hexagonal MgAu2Ga (P6_3/mmc) by DFT-r2SCAN → volume 18 Å³/atom [experiment: volume = 17.91 Å³/atom (297 K, diffraction)]
cubic K2TeBr6, -2% uniaxial strain along [001] by DFT-r2SCAN → electron effective mass 0.39 m_e
tetragonal MgTiO3 (P4mm) by WC (remark: doubtful) → electron effective mass 0.97 m_e
rhombohedral LaYScAlO6 (R3), -1.5% uniaxial strain along [11-20], other dimensions held by DFT-r2SCAN (remark: doubtful) → hole mass (harmonic mean over directions) 1.831 m_e
C8H5ClN4 (P-1), at 3 GPa by rVV10 → volume 9 Å³/atom [experiment: C8H5ClN4 (P-1) at ambient pressure: volume = 11.48 Å³/atom (187 K, diffraction)]
tetragonal CrPt5P (P4/mmm), spins parallel by LDA (VWN) → calculated band gap 0.0 eV
monoclinic Ni2Fe (P2/m), +3.6% shear strain between [010] and [001] by PBEsol+DMFT → calculated band gap 0.0 eV
rhombohedral Ni3Cu2 (R-3m) by DFT-PBEsol → lattice constant a 2.471 Å, lattice constant c 30.39 Å, density 9.399 g/cm³, mean distance to the nearest neighbour 2.454 Å
rhombohedral TlFeCl6 (R-3), spins parallel by DFT-r2SCAN → magnetic moment 0.6 μB/atom
monoclinic BaPbHgO2Cl2 (Cm) by TPSS → hole mass (harmonic mean over directions) 2.333 m_e
YP (Pm-3m) by DFT-PBEsol → volume 20 Å³/atom [experiment: YP (Fm-3m): volume = 22.69 Å³/atom (diffraction)]
orthorhombic SrMoO3 (Imma), -0.75% uniaxial strain along [001] by PBEsol+DMFT → largest lasting moment of a d shell in the paramagnet 0.439 μB, largest instantaneous moment of a d shell 1.749 μB, mass enhancement of the quasiparticles 1.463
tetragonal ordered GaTe0.5S0.5 (P4/mmm) by DFT (LDA) → density of states within about 0.2 eV of the Fermi level 0.338 states/eV per atom
monoclinic TiNb2Si3Ge3 (C2) by PBEsol+DMFT → largest lasting moment of a d shell in the paramagnet 0.082 μB, largest instantaneous moment of a d shell 1.719 μB, mass enhancement of the quasiparticles 1.081
orthorhombic TaNb2C (Cmmm) by DFT-PBEsol → formation energy -0.3 eV/atom
rhombohedral KTlMnSnI6 (R3) by DFT-PBEsol → magnetic moment 0.5 μB/atom
orthorhombic GdCoGe3 (Cmmm) by DFT-PBEsol (remark: without LO-TO splitting) → highest zone-center phonon 313 cm-1
HgS (P3m1) by DFT-HSE06 → calculated band gap 0.4 eV [experiment: HgS (red HgS, P3121): band gap = 2.1 eV]
fcc Pd, -1.5% biaxial strain in the (111) plane by PBEsol+DMFT → largest lasting moment of a d shell in the paramagnet 0.138 μB, largest instantaneous moment of a d shell 0.740 μB, mass enhancement of the quasiparticles 1.298
tetragonal LiInGeSe4 (I-4) by GAM → volume 29 Å³/atom
triclinic C8H6BrN3O2 (P-1) by r2SCAN+D3(BJ) → lattice constant a 4.692 Å, lattice constant b 9.503 Å, lattice constant c 9.697 Å, density 1.989 g/cm³, mean distance to the nearest neighbour 1.215 Å, shortest distance from Br to its first shell of neighbours 1.895 Å
rhombohedral YNi4InAl2 (R-3m) by DFT-PBEsol (remark: without LO-TO splitting) → highest zone-center phonon 360 cm-1
orthorhombic ScB3N4 (Amm2), Ima2 order by DFT-HSE06 (remark: doubtful: a label or description may not fit the structure that was computed) → energy relative to the P-43m order -224.7 meV/atom
orthorhombic Ca2Ni6Cu3Ag (Imm2), -1.5% uniaxial strain along [001] by SOGGA → volume 14 Å³/atom
rhombohedral ordered SnHgS1.5Te0.5 (R3m), on the lattice of Pb2Hg2S3Te by r2SCAN-L → calculated smallest direct gap 0.337 eV
SrMgCr2O8 (I-4m2) by DFT-PBEsol → lowest optical phonon at the zone centre (negative if imaginary) -111.2 cm⁻¹
orthorhombic ordered W0.25Mo0.75S0.5Te1.5 (Imm2), +0.5% biaxial strain in the (010) plane by r2SCAN+rVV10 (remark: doubtful) → hole mass (harmonic mean over directions) 1.289 m_e
orthorhombic Ge2SnC2 (Imm2) by r2SCAN+rVV10 → volume 16 Å³/atom
tetragonal Sn2ZrO4 (P4_2/mbc) by DFT-r2SCAN (remark: doubtful) → hole mass (harmonic mean over directions) 1.619 m_e
trigonal Ru5RhPt2 (P3m1), +0.75% uniaxial strain along [11-20] by DFT-PBEsol → density of states within about 0.2 eV of the Fermi level 1.020 states/eV per atom, energy relative to the unstrained cell 0.952 meV/atom, uniaxial stress, positive in tension 3.124 GPa
rhombohedral Mn3CdO4 (R-3m) by PBEsol+SOC → magnetic moment 0.0 μB/atom
Zr3Co2PdAl3 (P-62m) by DFT (LDA) (remark: doubtful: it includes the strain energy of another functional's geometry) → formation energy -0.7 eV/atom